Compound & Symmetry & System & Method & Remark & Result & measured \\
\hline
tetragonal Y₂TeSe & P4mm & in the In₂TeSe lattice & GGA-PBEsol & - & resistivity at 300 K 67.3 μΩ cm & - \\
tetragonal Cd₂ZnSeTe₂ & I4̄m2 & - & PBEsol+D3 & - & lowest optical phonon at the zone centre (negative if imaginary) 35.70 cm⁻¹ & - \\
HfZr2GeO8 & I-42m & - & vdW-DF3-opt2 & - & energy of mixing from Zr3GeO8 and Hf3GeO8 in the I-42m structure 0.379 meV/atom & - \\
RbMgSbI6 & P312 & at 6 GPa & BEEF-vdW & without LO-TO splitting & highest zone-center phonon 265 cm-1 & - \\
orthorhombic V₂O₃ & Immm & - & r²SCAN & - & volume 9.7 Å³/atom & V2O3 (R-3c): volume 9.88 Å³/atom (diffraction) \\
monoclinic LaTe₂ & P2₁/c & - & HSE & doubtful: the gap is so narrow that the bands may be crossed or inverted & calculated smallest direct gap 0.826 eV & - \\
orthorhombic Na₄Ag₂BrCl₅ & Cmmm & - & mBEEF & - & hole mass (harmonic mean over directions) 0.694 m_e & - \\
rhombohedral TaSe₂H & R3m & - & PET-OMAD-S+D3(BJ) (machine-learned potential) & - & shear modulus (Hill average) 34.05 GPa; Young's modulus (Hill average) 86.07 GPa; elastic constant C11 200.4 GPa; elastic constant C12 56.49 GPa; elastic constant C13 23.96 GPa; elastic constant C33 54.71 GPa & - \\
cubic Ca₂ScNbO₆ & Fm3̄m & - & HSE & - & lowest optical phonon at the zone centre (negative if imaginary) -227.3 cm⁻¹ & - \\
monoclinic Ga₃AlNAs₃ & Pm & +0.5% (001) biaxial strain & B3LYP & - & energy relative to the unstrained cell 0.737 meV/atom; mean in-plane stress, positive in tension 0.955 GPa & - \\
orthorhombic Cu₂InGaSe₂S₂ & Fmm2 & -0.75% uniaxial deformation along [010] & GGA-PBEsol & - & lowest optical phonon at the zone centre (negative if imaginary) 58.44 cm⁻¹ & - \\
monoclinic WNi₂Pd₂ & Cm & - & WC & - & calculated band gap 0.00 eV & - \\
orthorhombic Cs₂Pt₃Se₄ & Fmmm & - & SevenNet-l3i5 (machine-learned potential) & - & formation energy -0.72 eV/atom & - \\
cubic MgYPdAu & F4̄3m & - & MS2 & - & volume 19.5 Å³/atom & - \\
La4RuIrAg2 & Pm & - & vdW-DF-C09 & - & calculated band gap 0.00 eV & - \\
orthorhombic Zr₄NiCu & Cmmm & in the Zr₄PdCu lattice & GGA-PBEsol & - & lowest optical phonon at the zone centre (negative if imaginary) 45.05 cm⁻¹ & - \\
cubic Fe₃Se₄ & Fd3̄m & at a pressure of 5 GPa & r²SCAN & - & density of states within about 0.4 eV of the Fermi level 0.735 states/eV per atom; spin polarisation near the Fermi level -7.43 %; largest spin moment on one atom 2.608 μB & Fe3Se4 (monoclinic, pseudo NiAs type, C2/m) at ambient pressure: ordered moment 2.89 μB (powder, for Fe, 4.2 K, Fe(1) site, 2(c), neutron diffraction) \\
Ni2In3 & P-3m1 & +1% biaxial strain in the (11-20) plane & r²SCAN & - & lattice constant a 4.398 Å; lattice constant c 5.363 Å; density 8.619 g/cm³; mean distance to the nearest neighbour 2.640 Å; shortest distance from In to its first shell of neighbours 2.633 Å; longest distance from In to its first shell of neighbours 3.184 Å & unstrained Ni2In3 (δ', D5_13, P-3m1): a = 4.39, c = 5.3 Å \\
orthorhombic MoP₂ & Cmc2₁ & biaxially strained by +2% in the (100) plane, cell otherwise fixed & GGA-PBEsol & - & density of states within about 0.2 eV of the Fermi level 0.168 states/eV per atom; energy relative to the unstrained cell 16.59 meV/atom; mean in-plane stress, positive in tension 8.799 GPa & - \\
BaSrGe4Sb4 & P2/m & - & vdW-DF3-opt1 & - & formation energy -0.34 eV/atom & - \\
monoclinic WAlSe₄ & C2/m & - & PET-MAD-S 1.6 (machine-learned potential) & - & lowest optical phonon at the zone centre (negative if imaginary) 54.23 cm⁻¹ & - \\
trigonal RbRhTe₂ & P3̄m1 & in the KRhTe₂ lattice & LAK & - & calculated smallest direct gap 1.303 eV & - \\
monoclinic OsRuFe₂P₈ & C2/m & +2% uniaxial deformation along [001] & GGA-PBEsol & - & volume 13.6 Å³/atom & - \\
monoclinic Rb₂SiF₂Cl₄ & C2/m & - & r²SCAN0 & - & volume 24.9 Å³/atom & - \\